DFT results

According to DFT-HSE06, SiSeS [P2₁/c] has a computed electronic band gap of 3.70 eV. At the DFT-r2SCAN level, TmP [Fm-3m] shows a ρ of 7.66 g/cc, an energy above the convex hull of competing phases of -282 meV per atom and a density of states at the Fermi level of 0.08 per eV per atom. Measurements on it find a density of 7.669 g/cm³ (X-ray). According to r2SCAN+rVV10, the (100) surface of orthorhombic GeS [Pnma] has a valence band maximum below the vacuum level of 5.07 eV. Measurements on GeS (orthorhombic (GeS-type, Pnma)) find an ionisation energy of 5.7 eV (photoemission). At the DFT-HSE06 level, Rb3TlO3 [P21/c] shows a computed minimum direct band gap of 2.92 eV. According to DFT-HSE06, MgZnTe₂ [I4̄2d] has a computed electronic band gap of 2.79 eV. According to DFT-r2SCAN, Ho₂Ta₂C₃ [C2/m] has a ρ of 11.29 g/cc, an energy above the convex hull of competing phases of -9 meV per atom and a density of states at the Fermi level of 0.42 per eV per atom. According to DFT-r2SCAN, Fe₂Si₃ [P3̄m1] has a ρ of 5.59 g/cc, an energy above the convex hull of competing phases of 107 meV per atom, a crystal binding energy relative to isolated atoms of 4.84 eV/atom and a density of states at the Fermi level of 0.62 per eV per atom. According to r2SCAN+rVV10, AgIn2PSe2 [I-4m2] has a κ_L along the highest-κ direction at 300 K (r2SCAN, BTE) of 1.54 W/m-K.